First-principles data

HSE06 gives y-yttrium disilicate a calculated VBM–CBM gap of 7.1 eV.
HSE06 gives cubic CrSi63 in P-43m a calculated VBM–CBM gap of 1.0 eV.
HSE06 predicts that monoclinic Pb2WO5 in C2/m has a calculated VBM–CBM gap of 4.0 eV. When it is measured, the optical gap is 3.9 eV (at an unstated temperature, by ultraviolet and visible reflectance, on a powder).
HSE06 gives tetragonal thallium indium ditelluride a calculated VBM–CBM gap of 0.9 eV. Measurements on TlInTe2 (I4/mcm) find a band gap of 0.86 eV (indirect).
HSE06 predicts that Ca2Pt(OH)2S2 in C2/m has a calculated VBM–CBM gap of 2.3 eV.
HSE06+D3 predicts that tetragonal bismuth zinc oxyborate in P-421m has a calculated VBM–CBM gap of 3.7 eV. Experimentally, Bi2ZnB2O7 (phase not stated) has a band gap of 3.03 eV.
HSE06 gives BaCuInS3 in Cmcm a calculated VBM–CBM gap of 1.5 eV.
r2SCAN+rVV10 predicts that rhombohedral Ta2WMo2O14 in R-3m has a calculated VBM–CBM gap of 2.3 eV.
HSE06 gives triclinic Na2InGaGe4N8 in P1 a calculated VBM–CBM gap of 2.9 eV.
HSE06 predicts that monoclinic MgRhCuCdSb2 in Cc has a calculated VBM–CBM gap of 0.0 eV.
HSE06 gives triclinic Hf5Mo3O19 in P-1 a calculated VBM–CBM gap of 3.2 eV.
r²SCAN gives triclinic Pt10As3Te17 in P-1 a calculated VBM–CBM gap of 0.0 eV.
r²SCAN predicts that poitevinite (CuSO4·H2O) has a calculated VBM–CBM gap of 1.6 eV.
r2SCAN+rVV10 predicts that monoclinic CsAgZrS3 in P21/m has a calculated VBM–CBM gap of 1.1 eV.
HSE06 gives Zn7PbGe8As16 in P1 a calculated VBM–CBM gap of 0.3 eV.
HSE06+D3 predicts that Si2H2S3 in Pnma has a calculated VBM–CBM gap of 4.6 eV.